Simulation summary

rhombohedral Sr2AuO2I [R-3m]
functional: r²SCAN+D3(BJ)
lowest optical-branch frequency at the BZ center (negative for an imaginary mode): 52.51 cm⁻¹
average ε∞: 3.949
mean long-wavelength refractive index: 1.987
double refraction (ne − no): 0.026

HfSnSe3Te [P3m1]
functional: r²SCAN+rVV10
lowest optical-branch frequency at the BZ center (negative for an imaginary mode): 20.86 cm⁻¹

tetragonal Ag2CaO4 [I41/a]
functional: DFT-r2SCAN
lowest optical-branch frequency at the BZ center (negative for an imaginary mode): 131.2 cm⁻¹
Tr(κL)/3 at 300 K: 11.57 W m⁻¹ K⁻¹
lattice thermal conductivity perpendicular to the c axis at 300 K: 11.16 W m⁻¹ K⁻¹
κL along the c axis at 300 K: 12.40 W m⁻¹ K⁻¹
isotopically pure lattice thermal conductivity κ_pure at 300 K, averaged over x, y and z: 11.67 W m⁻¹ K⁻¹

ZrIrSb [F-43m]
functional: DFT-r2SCAN
lowest optical-branch frequency at the BZ center (negative for an imaginary mode): 170.0 cm⁻¹

trigonal SnSi5C4Ge2 [P3m1]
functional: GFN1-xTB (tight binding)
lowest optical-branch frequency at the BZ center (negative for an imaginary mode): 38.74 cm⁻¹

tetragonal Ag4Pd4Ge [I4/mmm]
functional: PET-OMat-S (machine-learned potential)
lowest optical-branch frequency at the BZ center (negative for an imaginary mode): 77.85 cm⁻¹

LiBa2NS [P4/mmm]
functional: DFT-PBEsol
lowest optical-branch frequency at the BZ center (negative for an imaginary mode): -43.64 cm⁻¹
reflectance at 589 nm: 21.36 %
index of refraction at 589 nm: 2.653
imaginary part of the refractive index at 589 nm: 0.388
index of refraction at 193 nm: 1.974
imaginary part of the refractive index at 193 nm: 1.710

tetragonal Be2CuAlTe4 [I-42m], pressurized to 3 GPa
functional: DFT-HSE06
lowest optical-branch frequency at the BZ center (negative for an imaginary mode): 76.19 cm⁻¹

orthorhombic zirconium monogermanide [Cmcm]
functional: DFT-r2SCAN
lowest optical-branch frequency at the BZ center (negative for an imaginary mode): 103.2 cm⁻¹

2H-molybdenum(IV) telluride [P63/mmc]
functional: rVV10
lowest optical-branch frequency at the BZ center (negative for an imaginary mode): 22.92 cm⁻¹
Tr(κL)/3 at 300 K: 13.94 W m⁻¹ K⁻¹
lattice thermal conductivity perpendicular to the c axis at 300 K: 19.84 W m⁻¹ K⁻¹
isotopically pure lattice thermal conductivity κ_pure at 300 K, averaged over x, y and z: 14.82 W m⁻¹ K⁻¹
measured: thermal conductivity = 2.5 W/(m K) (single crystal, along c, 300 K, TDTR), thermal conductivity = 19 W/(m K) (single crystal, in the basal plane, 300 K, beam-offset TDTR)

orthorhombic ordered W0.5Mo0.5Rh [Cmmm]
functional: DFT-PBEsol
lowest optical-branch frequency at the BZ center (negative for an imaginary mode): 89.74 cm⁻¹
electron-phonon coupling strength λ: 0.336
electron mean free path at 300 K: 13.03 nm

rhombohedral Cr2Ge2STe3 [R3m]
functional: SevenNet-0 (machine-learned potential)
remark: doubtful: it relaxed to a cell whose proportions differ from the given one's by over 8%
lowest optical-branch frequency at the BZ center (negative for an imaginary mode): 38.28 cm⁻¹

tetragonal Y3CuZn2 [P4/mmm]
functional: DFT-PBEsol
lowest optical-branch frequency at the BZ center (negative for an imaginary mode): 74.44 cm⁻¹
basal-plane resistivity due to electron-phonon scattering at 300 K: 64.37 μΩ·cm
phonon-induced electrical resistivity in the c direction at 300 K: 80.56 μΩ·cm
electron-phonon coupling strength λ: 0.768
electron mean free path at 300 K: 2.497 nm

1T-tantalum disulphide, +1.2% (0001) biaxial strain
functional: HSE06+D3(BJ)
lowest optical-branch frequency at the BZ center (negative for an imaginary mode): 234.5 cm⁻¹

L12-ordered Au3Cu, (110)-plane biaxial strain: +2%, cell clamped out of plane
functional: DFT-PBEsol
lowest optical-branch frequency at the BZ center (negative for an imaginary mode): 73.91 cm⁻¹

orthorhombic germanium disulphide [Fdd2], -0.8% uniaxial deformation along [010]
functional: DFT-r2SCAN
lowest optical-branch frequency at the BZ center (negative for an imaginary mode): 35.14 cm⁻¹

ScTiRe4 [F-43m], on the lattice of ScTiMn4
functional: DFT-r2SCAN
lowest optical-branch frequency at the BZ center (negative for an imaginary mode): 115.0 cm⁻¹

monoclinic Li2InBiTe4 [P2/m]
functional: DFT-PBEsol
lowest optical-branch frequency at the BZ center (negative for an imaginary mode): 30.84 cm⁻¹

Tl2H2I3Br [Fmm2], -0.5% biaxial strain in the (001) plane
functional: DFT-r2SCAN
lowest optical-branch frequency at the BZ center (negative for an imaginary mode): 19.68 cm⁻¹

orthorhombic Li2MgCl2Br2 [Cmmm]
functional: DFT-PBEsol
lowest optical-branch frequency at the BZ center (negative for an imaginary mode): 74.62 cm⁻¹
average ε∞: 3.244
mean long-wavelength refractive index: 1.801

tetragonal vanadium diantimonide [I4/mcm], -1% (110) biaxial strain
functional: DFT-HSE06
lowest optical-branch frequency at the BZ center (negative for an imaginary mode): 121.7 cm⁻¹

tetragonal HfV2N [P4/nmm]
functional: DFT-PBEsol
lowest optical-branch frequency at the BZ center (negative for an imaginary mode): 90.25 cm⁻¹
basal-plane resistivity due to electron-phonon scattering at 300 K: 39.98 μΩ·cm
phonon-induced electrical resistivity in the c direction at 300 K: 83.55 μΩ·cm
electron-phonon coupling strength λ: 0.669
electron mean free path at 300 K: 2.734 nm

SiGe4C [P3m1], +0.75% uniaxial strain along [1-100]
functional: DFT-PBEsol
lowest optical-branch frequency at the BZ center (negative for an imaginary mode): 62.29 cm⁻¹

In2Ga2AlP5 [Imm2]
functional: DFT-PBEsol
lowest optical-branch frequency at the BZ center (negative for an imaginary mode): 60.37 cm⁻¹
average ε∞: 10.37
mean long-wavelength refractive index: 3.220